First-principles data

| Crystal | Symmetry | Case | Theory | Result | lab value |
|---|---|---|---|---|---|
| wurtzite GaP | P63mc | +1.5% biaxial strain in the (10-10) plane | LDA | calculated smallest direct gap 1.224 eV | GaP (P63mc): band gap = 2.19 eV (nanostructure, film, 10 K, photoluminescence excitation) |
| ZnTl2Se4 | #121 | - | LC-ωPBE | calculated smallest direct gap 4.874 eV | - |
| Li2HgBr2I2 | #1 | - | evGW@r²SCAN | calculated smallest direct gap 4.963 eV | - |
| BaTa2As2O11 | #166 | -2.4% biaxial strain parallel to (11-20) | evGW@r²SCAN | calculated smallest direct gap 5.673 eV | - |
| BaCaS2 | #166 | lattice fixed to that of SrCaS2 | LDA (VWN) | calculated smallest direct gap 2.144 eV | - |
| Cd2Mg3S2Te3 | #160 | -1% biaxial strain parallel to (0001) | HISS | calculated smallest direct gap 1.788 eV; energy relative to the unstrained cell 1.544 meV/atom; mean in-plane stress, positive in tension -0.842 GPa | - |
| KLuTe2 | #166 | lattice fixed to that of KSmTe2 | PBEsol | calculated smallest direct gap 2.225 eV | - |
| Sn5STe4 | #12 | lattice fixed to that of Pb5STe4 | HSE06 | calculated smallest direct gap 0.345 eV | - |
| zinc blende aluminum monophosphide | - | - | HSE06 | calculated smallest direct gap 4.189 eV | smallest direct gap = 3.63 eV (zincblende, at zone centre, extrapolated to 0 K) |
| K3La3S3Te2Se | #8 | - | HISS | calculated smallest direct gap 3.238 eV | - |
| LaYTa2O8 | #3 | -1.2% biaxial strain parallel to (001) | HSE06 | calculated smallest direct gap 5.870 eV | - |
| CdIn2GeN4 | #121 | - | HSEsol | calculated smallest direct gap 1.266 eV | - |
| Sr2ScSbO6 | I4/m | +1.6% biaxial strain in the (110) plane, other dimensions held | DD-r²SCANH | calculated smallest direct gap 6.568 eV | - |
| Cd3Hg2Se5 | #119 | +2% [100] uniaxial strain, lateral dimensions fixed | HSE12 | calculated smallest direct gap 0.919 eV; energy relative to the unstrained cell 2.840 meV/atom; uniaxial stress, positive in tension 1.556 GPa | - |
| Cs2Ga2BrCl5 | #1 | - | PBEsol | calculated smallest direct gap 3.534 eV | - |
| NaGaO2 (sodium metagallate) | #122 | - | mBJ | calculated smallest direct gap 5.487 eV | - |